r2SCAN+rVV10, corrected for spin-orbit coupling gives YbB6 (ytterbium hexaboride) in Pm-3m a heat of formation of -0.49 eV atom⁻¹.
HSE06 hybrid DFT predicts that Ag7PbP3S12 in P2_1/c (remark: it relaxed far from the starting structure) has an a of 10.930 Å, a unit-cell edge length b of 10.155 Å, a lattice parameter c of 21.604 Å and a crystallographic angle β of 119.14 degrees.
r2SCAN-L predicts that W5Si3-type pentavanadium trisilicide has a volume of 12.9 Å^3/atom. Measurements on it find a volume of 13.21 Å³/atom (diffraction).
BLYP gives cubic disodium tungstate (remark: of the electrons alone, at long wavelengths) a refractive index (RI) of 1.66 and an optical anisotropy Δn of 0.000. Experimentally, Na2WO4 (Fd-3m) has a refractive index of 1.679 (powder, at 589 nm, grain immersion).
r2SCAN0 predicts that BaTe4O9 in C2/c has a heat of formation of -1.40 eV atom⁻¹.
r2SCANh gives spinel mercury chromium sulfide (remark: without LO-TO splitting) a highest optical phonon frequency at Γ of 390 1/cm.
HSE06 hybrid DFT gives Na3MoO4Cl in P4/nmm a theoretical Eg^dir of 6.08 eV.
HSE06 hybrid DFT gives CdCl2-type CoCl2 in R-3m a heat of formation of -1.28 eV atom⁻¹. When it is measured, the formation enthalpy is -326 kJ/mol (298 K).
BEEF-vdW gives rocksalt hafnium mononitride a volume of 11.8 Å^3/atom. As measured, HfN (Fm-3m) has a volume of 11.53 Å³/atom (diffraction).
PBE+D3 gives szomolnokite (FeSO4·H2O) (remark: D3 may have made this false; in its own antiferromagnetic order) a magnetization M of 0.00 μB per atom.
optB88-vdW predicts that CsCl-type CsI in Pm-3m has a C33 of 26.5 GPa, a C44 of 8.4 GPa and a C66 of 8.4 GPa. Measurements on CsI (Pm-3m) find a C44 of 6.44 GPa (CsCl type, single crystal, 286 K).
PBE0 gives zincblende cadmium telluride a G_iso of 15.3 GPa, an aggregate Young's modulus of 40.6 GPa, a polycrystalline Poisson's ratio ν of 0.329, a C11 of 51.8 GPa, a C12 of 33.2 GPa and a C13 of 33.2 GPa. In the lab, CdTe (F-43m) shows a shear modulus of 14 GPa (polycrystal, 298 K), a Young's modulus of 37 GPa (zincblende), a Poisson's ratio of 0.41 (zincblende), a C11 of 53.3 GPa (zinc blende) and a C12 of 36.8 GPa (cubic, single crystal).